Simulation summary

hexagonal CaPtBi2 (P-6m2) by LDA -> computed band gap 0.0 eV
orthorhombic MgNbPt2 (Cmmm) by PBEsol+DMFT -> computed band gap 0.0 eV
IrO2 (P42/mnm), -1.5% uniaxial strain along [001] by HSEsol+SOC -> computed band gap 0.0 eV [expt.: unstrained IrO2 (rutile, P42/mnm): band gap 0 eV (metallic, no gap)]
orthorhombic Si2CN4 (Aea2), +1.2% uniaxial strain parallel to [100] by HSE06 -> computed band gap 5.8 eV
cubic Ag7Sn (Fm-3m), (111)-plane biaxial strain: +1% by r2SCAN -> computed band gap 0.0 eV
ZrRh2Ga (I4/mmm) by HSE06 -> computed band gap 0.0 eV
monoclinic PoSe2 (C2/m) by DD-r2SCANH -> computed band gap 1.0 eV
tetragonal Pd5GaP (P4/mmm) by HSEsol -> computed band gap 0.0 eV
LaCuTe (P-6m2) by HSE12 -> computed band gap 0.0 eV
hexagonal LiIrTe2 (P63/mmc) by r2SCAN -> computed band gap 0.6 eV
orthorhombic PH2F3 (Cmcm), at a pressure of 1.5 GPa by rVV10 -> computed band gap 6.1 eV
orthorhombic Mg2Al2O5 (Ima2) by DD-r2SCANH -> computed band gap 7.0 eV
tetragonal W2Si (I4/mcm) by r2SCAN+SOC -> computed band gap 0.0 eV
MgZrPdAl (F-43m), on the lattice of MgZrPdZn by HSE06 -> computed band gap 0.0 eV
CsBa2O6At (R-3), on the lattice of RbBa2O6At by HISS -> computed band gap 4.3 eV
orthorhombic aluminium oxychloride (AlOCl) (Pmmn) by HSE06+D3(BJ) -> computed band gap 7.6 eV
CsPb2F5 (I4/mmm) by HSE06 -> computed band gap 4.8 eV
Al3PAs2 (Pmm2) by N12 -> computed band gap 1.2 eV
rhombohedral Cd2InAl3O8 (R-3m) by evGW0@r2SCAN -> computed band gap 3.9 eV
Mg2V2O7 (C2/m), -1.5% biaxial strain in the (100) plane by revM11 -> computed band gap 9.8 eV
tetragonal TiAg2 (I4/mmm) by OFR2 -> computed band gap 0.0 eV
tetragonal silver aluminium selenide (AgAlSe2) (P-4m2), (001)-plane biaxial strain: +1.5% by r2SCAN -> computed band gap 1.2 eV [expt.: unstrained AgAlSe2 (I-42d): band gap 2.5 eV]
tetragonal ZrRuIr6 (P4/mmm) by SCAN -> computed band gap 0.0 eV
SrZrPd2 (P4/mmm), -1% biaxial strain in the (001) plane by HSE06 -> computed band gap 0.0 eV